Crystal & Symmetry & System & Method & Remark & Result & measured \\
\hline
Si5C3Ge2 & Cm & - & SCAN & doubtful: it includes the strain energy of another functional's geometry & formation energy 0.17 eV/atom & - \\
orthorhombic HfO2 & Pca21 & (010) facet, 10.1 Å film & MACE-MPA-0 (machine-learned potential) & - & surface energy 1.63 J/m2 & - \\
cubic CoNi3Al4 & Im-3m & Si on the Al site (Si_Al), 1 in 16 & r²SCAN & - & density of states within about 0.4 eV of the Fermi level 0.362 states/eV per atom; spin polarisation near the Fermi level -13.02 %; net spin moment of the cell 6.044 μB; largest spin moment on one atom 1.200 μB & - \\
trigonal Cd4Hg2SSe5 & P3m1 & Bi on the Se site (Bi_Se) (site 2 of 5), 1 in 15 & PET-OMat-S (machine-learned potential) & - & substitution energy 2.40 eV & - \\
rhombohedral AlInO3 & R3c & - & RPBE & - & mean electron effective mass 0.29 m_e & - \\
tetragonal Pt6GaSn & P4/mmm & neutral Pt-site vacancy (V_Pt) (next to 8 Pt and 4 Sn), 32-atom cell, from the pure elements & PET-MAD-S 1.6 (machine-learned potential) & - & formation energy 0.87 eV & - \\
tetragonal NiIn2 & I4/mcm & (101) facet, 8.4 Å film & PBE & - & mean distance to the nearest neighbour 2.643 Å; distance between the film's outermost nuclei 7.116 Å; shortest distance between two atoms 2.594 Å & - \\
LiMg2 & P63/mmc & (0001) surface, 22.7 Å film & PBE & - & work function 3.84 eV & - \\
hexagonal MoB2 & P63/mmc & - & PET-OMAD-S (machine-learned potential) & - & shear modulus (Hill average) 200.4 GPa; Young's modulus (Hill average) 482.6 GPa; elastic constant C11 480.4 GPa; elastic constant C12 161.8 GPa; elastic constant C13 104.5 GPa; elastic constant C33 777.4 GPa & MoB2 (phase not stated): Young's modulus = 569 GPa \\
MoFe & Cmme & - & PBEsol & - & net magnetic moment 1.05 μB/atom & - \\
rhombohedral Bi2Se3 & - & atomically thin sheet, 3 layers & optB88-vdW & - & ionization energy 5.74 eV & - \\
NaAuSe & P63/mmc & (11-20) surface, 4.4 Å film & revPBE+D3 & - & electron affinity 2.78 eV & - \\
PbGeSe2 & - & atomically thin sheet & PBEsol & doubtful & electron affinity 3.93 eV & - \\
rhombohedral InGaS3 & R32 & (10-10) facet, 7.4 Å film & HSE06@PBE & - & ionization energy 7.01 eV & - \\
rhombohedral ordered Mg0.2Hg0.8S & R3m & (11-20) facet, 8.4 Å film & PBE & - & surface energy 0.21 J/m2 & - \\
wurtzite CdS & - & (11-20) facet, 6.3 Å film & PBE0@PBE & - & ionization energy 7.13 eV & CdS (P63mc): ionisation energy = 7.26 eV (photoemission) \\
orthorhombic Au3Zn & Cmce & In on the Au site (In_Au) (site 3 of 3), 8.33% In & PBEsol & - & density of states within about 0.4 eV of the Fermi level 0.289 states/eV per atom & - \\
In6Se5S & Cm & sheet, 2 layers & PET-OMat-S+D3(BJ) (machine-learned potential) & - & cleavage energy 0.32 J/m2 & - \\
WSSe & - & sheet & PBE & - & calculated widest gap near the Fermi level 1.818 eV; calculated gap between filled and empty levels 1.818 eV & - \\
rhombohedral Cd3GeS4 & R3m & Ga on the Ge site (Ga_Ge), 1 in 4 & PBEsol & - & lattice constant a 7.600 Å; lattice constant c 9.373 Å; mean distance from the doped site to its 3 nearest neighbours 2.454 Å; change in volume per atom -0.476 % & - \\
InTe & - & I substituting for Te in a sheet, 5.56% I & PBE & - & height between the outermost atoms 5.630 Å; mean distance from the doped site to its 3 nearest neighbours 3.081 Å; change in area per atom 1.771 % & - \\
HfTiO4 & I-4m2 & (100) surface, 3.9 Å film & r²SCAN & - & calculated smallest direct gap 4.432 eV & - \\
HfMoSi & Pnma & (010) surface, 5.2 Å film & PBEsol & - & mean distance to the nearest neighbour 2.566 Å; distance between the film's outermost nuclei 3.774 Å; shortest distance between two atoms 2.479 Å & - \\
orthorhombic Ta2O5 & Pmmn & - & PBEsol & - & volume 13.7 Å³/atom & Ta2O5 (Pmmm): volume = 12.73 Å³/atom (diffraction) \\
rhombohedral Ge2SiC & R3m & (11-20) facet, 8.8 Å film & LDA & - & mean distance to the nearest neighbour 2.063 Å; distance between the film's outermost nuclei 8.311 Å; shortest distance between two atoms 1.898 Å & - \\
tetragonal HfCoNiSi2 & I-4m2 & neutral Hf-site vacancy (V_Hf), 25-atom cell & PBE & - & density of states within about 0.4 eV of the Fermi level 0.640 states/eV per atom & - \\
hexagonal SrCuP & P63/mmc & Zn on the Cu site (Zn_Cu), 1 in 8 & PBEsol & - & density of states within about 0.4 eV of the Fermi level 0.239 states/eV per atom & - \\
trigonal InGa3Al2N6 & P3m1 & neutral N-site vacancy (V_N) (site 1 of 6), 36-atom cell & WC & - & net spin moment of the cell 0.967 μB; largest spin moment on one atom 0.114 μB & - \\
monoclinic BiSbSTe2 & Cm & (010) facet, 6.3 Å film & PBEsol & - & surface energy 0.44 J/m2 & - \\
monoclinic PbCdBr4 & P2/m & neutral Cd-site vacancy (V_Cd), 24-atom cell, from the pure elements & LDA & - & formation energy 3.66 eV & - \\
tetragonal ordered Hf0.5Ti0.5N & P4/mmm & - & RPBE & - & density of states within about 0.2 eV of the Fermi level 0.395 states/eV per atom; mean Fermi velocity 7.617 10⁵ m/s & - \\
theta-Al2O3 & - & - & HSE06@PBE & - & calculated band gap 6.18 eV & band gap = 7.4 eV (θ) \\